| Formula | Symmetry | System | Theory | Remark | ΔH_f [eV atom⁻¹] | experimental value |
|---|---|---|---|---|---|---|
| CrPd4Au3 | I4/mmm | spins ferromagnetic | LDA | doubtful: it includes the strain energy of another functional's geometry | -0.04 | - |
| Cu2In3Bi2 | C2/m | - | optPBE-vdW | doubtful: it includes the strain energy of another functional's geometry | 0.11 | - |
| tetragonal NbZr2Sb | P4/mmm | - | PBEsol | - | -0.44 | - |
| InBr2I | P63/mmc | - | LDA | doubtful: it includes the strain energy of another functional's geometry | -0.55 | - |
| monoclinic Al6CoWMo | P2 | - | vdW-DF-cx | doubtful: it includes the strain energy of another functional's geometry | -0.15 | - |
| orthorhombic PbZr | Cmcm | - | PET-OMat-S (machine-learned potential) | - | -0.10 | - |
| Ti2Fe3Co2 | Cm | - | PBEsol | doubtful | -0.12 | - |
| CaTiF6 | R-3 | - | RPA@r2SCAN | doubtful: it includes the strain energy of another functional's geometry | -3.74 | - |
| La2Cu2O5 | P42/m | - | LDA | doubtful: it includes the strain energy of another functional's geometry | -2.47 | - |
| orthorhombic LuGe3 | Cmcm | - | PBEsol | - | -0.47 | - |
| tetragonal HgF | I4/mmm | - | SevenNet-l3i5 (machine-learned potential) | doubtful: it includes the strain energy of another functional's geometry | -1.21 | formation enthalpy = -492 kJ/mol for Hg2F2, or -1.27 eV/atom (tetragonal, 298 K) |
| trigonal ordered V3Te0.5Se0.5 | P3 | - | MACE-MPA-0 (machine-learned potential) | - | -0.11 | - |
| La2Zn17 | R-3m | - | HSE06 | doubtful: it includes the strain energy of another functional's geometry | -0.27 | formation enthalpy = -473 kJ/mol (give or take 0.036, at 298 K, by solution calorimetry in tin) |
| trigonal Ni12Hf2Si7 | P-3 | - | vdW-DF-cx | doubtful: it includes the strain energy of another functional's geometry | -0.65 | - |
| Ni3O | P6322 | - | LDA | doubtful | -0.21 | - |
| tetragonal Ga3HgIr4 | P4/mmm | - | MACE-MPA-0 (machine-learned potential) | - | -0.12 | - |